At the r2SCAN+rVV10 level, Rb3OI (Pm-3m) shows an atomic volume of 33.6 Å^3/atom.
At the r2SCAN+rVV10 level, Cs3Pd2Pb10 (Amm2) shows a net magnetization of 0.00 μ_B/atom.
According to r2SCAN+U+rVV10, orthorhombic VTlHBr2 (Cmcm, No. 63) has an atomic volume of 23.8 Å^3/atom.
At the DFT-r2SCAN level, rhombohedral Cu4Pt3Pd4 (R-3m, No. 166) (remark: the magnetic order is undecided) shows a maximum on-site magnetic moment of 0.37 μB, a magnetisation μ0M of 0.09 T, a magnitude of the spin polarization at the Fermi level of 40 % and a ferromagnetic stabilization energy relative to the lowest competing magnetic order of 0.0 meV per magnetic atom.
According to DFT-r2SCAN, monoclinic K2Cu2CdC6N6 (C2/m, No. 12) has a calculated smallest direct gap of 3.08 eV.
At the DFT-r2SCAN level, tetragonal Cu2ZrSi2 (I4/mmm, No. 139) shows an atomic volume of 14.2 Å^3/atom.
At the DFT-HSE06 level, Na2TiN2 (I-42d) shows an atomic volume of 13.8 Å^3/atom.
According to r2SCAN+U, trigonal FeCoCsO4 (P312, No. 149) has an atomic volume of 18.3 Å^3/atom.
At the DFT-HSE06 level, orthorhombic MnLiPO4 (Pna21, No. 33) shows an atomic volume of 12.7 Å^3/atom. When MnLiPO4 (Pnma) is measured, the volume is 10.81 Å³/atom (diffraction).
According to DFT-r2SCAN, cubic Fr2GeH6 (Fm-3m, No. 225) has a high-frequency dielectric constant ε∞ (r2SCAN) of 3.18.
At the r2SCAN+rVV10 level, cubic Na2S shows an E_f of -1.27 eV atom⁻¹. In experiments on it, the formation enthalpy is -364.8 kJ/mol (298 K).
According to DFT-HSE06, Rb2NaLuF6 (Fm-3m) has a calculated smallest direct gap of 8.65 eV.